rhombohedral CaGeTe2 [R-3m] | DFT-r2SCAN | hole mass (harmonic mean over directions) 0.627 m_e
kesterite Cu2ZnGeS4 [I-4], +3% equibiaxial strain in (100), other strain components zero | DFT-PBEsol (remark: without LO-TO splitting) | highest zone-center phonon frequency 331 cm-1
trigonal Hg3Ga3TeSe2I3 [P31m] | PBEsol+D4 (remark: doubtful) | mean electronic relative permittivity 9.027 | long-wavelength refractive index (mean over directions) 3.005
hexagonal Ti3Ni3GeSi2 [P-62m] | DFT-HSE06 (remark: doubtful: it includes the strain energy of another functional's geometry) | formation energy -0.8 eV/atom
orthorhombic SO2 [Aea2], under 2 GPa pressure | HSE06+D3 | lattice constant a 5.804 Å | lattice constant b 5.672 Å | lattice constant c 5.844 Å | density 2.212 g/cm³ | mean distance to the nearest neighbour 1.423 Å | shortest distance from S to its first shell of neighbours 1.423 Å; vs experiment: SO2 (Aea2): a = 6.07, b = 5.94, c = 6.14 Å (143 K, diffraction, on the paper's own axes); SO2 (phase not stated) at ambient pressure: density = 1.928 g/cm³ (82 K)
cubic AgCu [Pm-3m], at the lattice parameters of PdCu | OFR2 | density of states within about 0.2 eV of the Fermi level 0.285 states/eV per atom
MnTeF [P3m1] | DFT (LDA) (remark: not the ground state) | volume 18 Å³/atom
monoclinic Cd3NCl2I [Pm] | DD-r²SCANH | calculated smallest direct gap 2.617 eV
trigonal SrMg2PAs [P3m1] | M08-HX | calculated band gap 3.9 eV
monoclinic Al2In2NP3 [Cm] | PBE0 | energy of mixing from In4NP3 and Al4NP3 in the Cm structure 52.97 meV/atom
tetragonal HfNiSi2 [P4/nmm] | DFT-PBEsol | lowest optical phonon at the zone centre (negative if imaginary) 110.4 cm⁻¹ | resistivity from phonons at 300 K (in the basal plane) 17.81 μΩ cm | resistivity from phonons at 300 K (along c) 31.89 μΩ cm | electron-phonon coupling constant λ 0.297 | electrons' mean free path at 300 K 6.910 nm
monoclinic Bi2Sn2O7 [C2/m] | DFT-PBEsol | calculated smallest direct gap 1.735 eV
trigonal InMnGaF6 [P312], (0001)-plane biaxial strain: +1.5% | AM05 | calculated band gap 2.3 eV
rhombohedral SnMoS4 [R3m] | r²SCAN+D3(BJ) (remark: doubtful: the gap is so narrow that the bands may be inverted) | hole mass (harmonic mean over directions) 0.840 m_e
tetragonal Ga2AlNP2 [I-4m2] | DFT-PBEsol | bulk modulus 105 GPa
trigonal SrAg2Te2 [P-3m1] | DFT-r2SCAN | formation energy -0.9 eV/atom